First-principles data

r²SCAN+rVV10 predicts that MgHgSe2 (I-42d) (remark: without LO-TO splitting) has a top optical phonon of 295 cm⁻¹.
r²SCAN predicts that Gd2Zr2O7 pyrochlore (remark: without LO-TO splitting) has a top optical phonon of 769 cm⁻¹.
r²SCAN predicts that InGa3O6 (Cm, no. 8) (remark: without LO-TO splitting) has a top optical phonon of 769 cm⁻¹.
HSEsol predicts that Ge2TeSe (Pm, no. 6) (remark: without LO-TO splitting) has a top optical phonon of 185 cm⁻¹.
r²SCAN+U gives CoMnV4O12 (C2, no. 5) (remark: without LO-TO splitting) a top optical phonon of 957 cm⁻¹.
r²SCANh gives Ba3TeO6 (R-3, no. 148) (remark: without LO-TO splitting) a top optical phonon of 717 cm⁻¹.
r²SCAN0 predicts that Y4Zr3O12 (P-1, no. 2) (remark: without LO-TO splitting) has a top optical phonon of 743 cm⁻¹.
r²SCAN gives CaRh2O4 (Pnma, no. 62) (remark: without LO-TO splitting) a top optical phonon of 662 cm⁻¹.
r²SCAN predicts that Sr3Ga2O6 (I4/mmm, no. 139) (remark: without LO-TO splitting) has a top optical phonon of 648 cm⁻¹.
r²SCAN gives MgZrO3 (R3c, no. 161) (remark: without LO-TO splitting) a top optical phonon of 739 cm⁻¹.
r²SCAN predicts that KNa2GaS3 (P21/c) (remark: without LO-TO splitting) has a top optical phonon of 390 cm⁻¹.
HSE06 gives TaMo2O6 (P42/mnm) (remark: without LO-TO splitting) a top optical phonon of 823 cm⁻¹.
r²SCAN predicts that Sr3Mg2O5 (Immm, no. 71) (remark: without LO-TO splitting) has a top optical phonon of 585 cm⁻¹.
r²SCAN+U predicts that La3SmCr4O12 (Pm, no. 6) (remark: without LO-TO splitting) has a top optical phonon of 726 cm⁻¹.
r²SCANh predicts that BaCaTi2O6 (P4/mmm, no. 123) (remark: without LO-TO splitting) has a top optical phonon of 793 cm⁻¹.
r²SCAN predicts that CrVO4-III (remark: without LO-TO splitting) has a top optical phonon of 938 cm⁻¹. Experiment gives it a highest zone-centre phonon of 930 cm⁻¹ (powder, Raman spectroscopy).
r²SCAN gives Sr4Zr3O10 (Fmm2, no. 42) (remark: without LO-TO splitting) a top optical phonon of 756 cm⁻¹.
HSE06 predicts that Ag2ZnSnS4 (I-42m, no. 121) (remark: without LO-TO splitting) has a top optical phonon of 345 cm⁻¹.
r²SCAN+U predicts that double perovskite Sr2CoTeO6 (remark: without LO-TO splitting) has a top optical phonon of 724 cm⁻¹. Experiment gives it a highest zone-centre phonon of 753 cm⁻¹ (powder, 295 K, unpolarised Raman scattering).
r²SCAN+U gives Mg2NiTa2O8 (C2/c, no. 15) (remark: without LO-TO splitting) a top optical phonon of 865 cm⁻¹.
HSE06 gives Sc2GeS4 (Pnma) (remark: without LO-TO splitting) a top optical phonon of 381 cm⁻¹.
HSE06 gives Li4TaNb3O12 (R3) (remark: without LO-TO splitting) a top optical phonon of 920 cm⁻¹.
r²SCANh predicts that Ba3ZnNb2O9 (P-3m1, no. 164) (remark: without LO-TO splitting) has a top optical phonon of 801 cm⁻¹. Experiment gives it a highest zone-centre phonon of 783.7 cm⁻¹ (powder, 295 K, Raman).
r²SCANh gives TlTiTaO5 (Pnma, no. 62) (remark: without LO-TO splitting) a top optical phonon of 912 cm⁻¹.
r²SCAN+rVV10 predicts that AlGeTe (R-3m, no. 166) (remark: without LO-TO splitting) has a top optical phonon of 405 cm⁻¹.
PBE0 gives Cd2TeO5 (C2/c, no. 15) (remark: without LO-TO splitting) a top optical phonon of 787 cm⁻¹.
HSE06 gives wolframite-type MgWO4 (remark: without LO-TO splitting) a top optical phonon of 941 cm⁻¹. In the lab, it shows a highest zone-centre phonon of 916.8 cm⁻¹ (wolframite, 298 K, highest Raman-active mode, Ag; infrared modes not listed, Raman spectroscopy).
r²SCAN gives α-Al2O3 (R-3c, no. 167) (remark: without LO-TO splitting) a top optical phonon of 758 cm⁻¹. As measured, Al2O3 (R-3c) has a highest zone-centre phonon of 751 cm⁻¹ (corundum, ceramic, Raman backscattering).
HSE06 predicts that 1:2 ordered perovskite Ba3MgTa2O9 (remark: without LO-TO splitting) has a top optical phonon of 826 cm⁻¹.
r²SCAN+U predicts that Gd2W4O15 (P2_1/c, no. 14) (remark: without LO-TO splitting) has a top optical phonon of 1008 cm⁻¹.
r²SCANh gives zinc-blende GaAs (F-43m) (remark: without LO-TO splitting) a top optical phonon of 269 cm⁻¹. Measurements on it find a highest zone-centre phonon of 267.5 cm⁻¹ (zone-centre TO phonon).
HSEsol gives CuZn2GaTe4 (I-42m, no. 121) (remark: without LO-TO splitting) a top optical phonon of 210 cm⁻¹.